DFT results

Calculations on platinum monosulfide (P42/mmc, no. 131) with r2SCAN yield a mean atomic volume of 18.7 Å³ per atom. In experiments on PtS (P42/mmc), the volume is 18.36 Å³/atom (diffraction).
Calculations on wurtzite ZnO (P63mc) (+1% uniaxial strain along [0001], other dimensions held) with HSE06@PBE yield a computed band gap of 2.41 eV. Measurements on unstrained ZnO (P63mc) find a band gap of 3.25 eV (direct).
Calculations on Sc2AlIn3N6 (P1, no. 1) (-0.75% biaxial strain in the (010) plane) with PBE yield an a-axis lattice constant of 5.974 Å, a b lattice parameter of 6.046 Å, a c lattice constant of 6.478 Å, a ρ of 5.228 g/cm^3, a nearest-neighbor distance averaged over all atoms of 2.032 Å and a minimum distance from In to its nearest neighbors of 2.137 Å.
Calculations on CaAl2ZrO6 (I-42m, no. 121) (at 5 GPa) with HSE06@PBE yield a computed band gap of 4.66 eV.
With GW (G0W0 from LDA), we obtain for tetragonal PTO (P4mm, no. 99) (+1.6% biaxial strain in the (001) plane) a computed Eg^dir of 3.356 eV.
Calculations on ScP2S4I (P4/mmm, no. 123) with PET-MAD-S 1.6 (machine-learned potential) yield a mean atomic volume of 24.5 Å³ per atom.
Calculations on Li4Tl2CTe (R-3m, no. 166) (on the lattice of Li4Tl2CSe) with PBE yield a N(E) within ~0.2 eV of EF of 0.271 states/eV per atom.
Calculations on Sr5NiSn3O12 (P31m, no. 157) with r2SCAN yield a largest local spin magnetic moment μ_spin of 1.520 μ_B.
Calculations on NbWRu2O8 (P2/m, no. 10) (+1.6% biaxial strain in the (100) plane, other dimensions held) with PBE (remark: doubtful) yield an E(ε) − E(0) of 7.884 meV per atom.
Calculations on In4Te2SeS (P3m1, no. 156) (-1% biaxial strain in the (0001) plane) with LDA (remark: doubtful: the gap is so narrow that the bands may be crossed or inverted) yield a computed Eg^dir of 0.159 eV.
Calculations on ScNbCS (R3m, no. 160) with PET-OMAD-S (machine-learned potential) yield a Voigt–Reuss–Hill shear modulus of 96.38 GPa, an isotropic Young's modulus in the Voigt–Reuss–Hill (VRH) scheme of 240.2 GPa, an elastic modulus C11 of 288.4 GPa, an elastic modulus C12 of 79.27 GPa, an elastic modulus C13 of 106.3 GPa and an elastic modulus C33 of 257.4 GPa.
With rev-vdW-DF2, we obtain for β-quartz GeO2 (P6222) a conduction-band effective mass of 0.39 m0.
With PBE+D3(BJ), we obtain for PbSnAs2 (R3m, no. 160) (-0.8% biaxial strain in the (0001) plane) an E(ε) − E(0) of 1.211 meV per atom and an average in-plane stress (tensile positive) of -0.618 GPa.
With PBEsol, we obtain for Pt2Al3 (P-3m1, no. 164) an E_form of -1.00 eV per atom. In experiments on it, the formation enthalpy is -475 kJ/mol (quoted from the de Boer and Pretorius compilations).
With revTPSS, we obtain for Hf2CN (P4/mmm, no. 123) a N(E) within ~0.2 eV of EF of 0.215 states/eV per atom and a ⟨vF⟩ of 9.129 10⁵ m/s.
With PBEsol, we obtain for Ga5AlP6 (Pm, no. 6) (-1.5% biaxial strain in the (001) plane) a hole effective mass (harmonic mean over directions) of 0.236 m0, an E(ε) − E(0) of 5.954 meV per atom and an average in-plane stress (tensile positive) of -3.084 GPa.
Calculations on LaBiAl2O6 (R32, no. 155) with revPBE (remark: doubtful: it includes the strain energy of another functional's geometry) yield an E_form of -2.47 eV per atom.
Calculations on nickel monosilicide (Pmmn, no. 59) (-1.5% uniaxial strain along [100]) with PBEsol (remark: without LO-TO splitting) yield a highest optical phonon frequency at Γ of 414 1/cm. As measured, NiSi (Pnma) has a highest zone-centre phonon of 398 cm⁻¹ (film, Raman scattering at room temperature).
With PBE, we obtain for ZrSi2C3 (P63mc, no. 186) a conduction-band effective mass of 0.50 m0.
Calculations on InAlP2 (P-4m2) (+0.5% uniaxial strain along [001]) with PBEsol yield a total (electronic + ionic) dielectric constant of 12.1.
Calculations on hafnium mononitride (P63/mmc, no. 194) (+1.6% uniaxial strain along [0001], other dimensions held) with PET-MAD-S 1.6 (machine-learned potential) yield a lowest Γ-point phonon frequency excluding acoustic modes (imaginary reported as negative) of 126.5 1/cm.
Calculations on In2WO6 (P42/mnm, no. 136) (+1% biaxial strain in the (001) plane) with PBE (remark: without LO-TO splitting) yield a highest optical phonon frequency at Γ of 787 1/cm.
With PBEsol, we obtain for RbLaOSe (Pmm2) an E_form of -1.97 eV per atom.
Calculations on SnGe3Si2N8 (Pm, no. 6) with PBE (remark: doubtful) yield an E_form of -0.29 eV per atom.
Calculations on Cu2O (Pn-3m) (+1% uniaxial strain along [110]) with PBEsol yield a computed Eg^dir of 0.517 eV. As measured, unstrained Cu2O (Pn-3m) has a band gap of 2.1 eV (298 K).
With PBEsol, we obtain for silver aluminium telluride (Pm, no. 6) (+1.5% uniaxial strain along [100]) (remark: doubtful: the average over energy may be far from the value at the Fermi level itself, and can even change the other way) a N(E) within ~0.4 eV of EF of 0.472 states/eV per atom.
Calculations on InAu7O4 (C2/m, no. 12) with PBE (remark: doubtful: the gap is so narrow that the bands may be inverted) yield a conduction-band effective mass of 0.72 m0.
With GFN1-xTB (tight binding), we obtain for B5P3As2 (R3m, no. 160) (+2% biaxial strain in the (0001) plane) a computed band gap of 1.65 eV.
With MACE-MPA-0 (machine-learned potential), we obtain for RuCo3Si4 (R3, no. 146) (-2% biaxial strain in the (0001) plane) a mean atomic volume of 11.2 Å³ per atom.
With PBE, we obtain for SrCeO3 (P3m1) (+1.6% biaxial strain in the (0001) plane) a mean atomic volume of 15.9 Å³ per atom.
With PBEsol, we obtain for LiBaTiNbO6 (F-43m) a computed Eg^dir of 1.668 eV.
With PBE, we obtain for LaCo2GeSi (I4mm, no. 107) (-2.25% biaxial strain in the (110) plane) a lattice strain Δd/d0 of the (110) planes of 2.080 %.